{"formula": "rock-salt InN", "sg": "Fm-3m, cubic", "xc": "GFN1-xTB (tight binding)", "volume [Å³/atom]": 14.3, "expt.": "InN (P63mc): volume = 15.39 Å³/atom (diffraction)"}
{"formula": "CoCu(11-20) slab", "sg": "P-6m2, hexagonal", "case": "5.0 Å thick film", "xc": "vdW-DF-cx", "net magnetic moment [μB/atom]": 0.86}
{"formula": "Pt3Se4Te2(010) slab", "sg": "C2/m, monoclinic", "case": "3.9 Å thick film", "xc": "DFT-PBE", "theoretical band gap [eV]": 0.00}
{"formula": "CoZn3O4", "sg": "Pm, monoclinic", "case": "Mg_Zn (site 3 of 3), 1-in-12 replacement", "xc": "DFT-PBE", "remark": "doubtful", "density of states within about 0.4 eV of the Fermi level [states/eV per atom]": 0.122}
{"formula": "PtCu5(100) slab", "sg": "C2/m, monoclinic", "case": "10.5 Å thick film", "xc": "MEAM (force field)", "surface energy [J/m2]": 1.26}
{"formula": "PdNiGeSi(100) slab", "sg": "Pmn21, orthorhombic", "case": "10.0 Å thick film", "xc": "DFT-PBE", "surface energy [J/m2]": 1.25}
{"formula": "ordered In0.5Ga0.5Te", "sg": "I4/mcm, tetragonal", "xc": "DFT-r2SCAN", "volume [Å³/atom]": 30.9}
{"formula": "Ga6P2AsSb3", "sg": "Pm, monoclinic", "case": "V_Ga (q = 0) (site 1 of 6), 24-atom supercell, elemental reference states", "xc": "DFT (LDA)", "remark": "doubtful: it includes the strain energy of another functional's geometry", "formation energy [eV]": 1.99}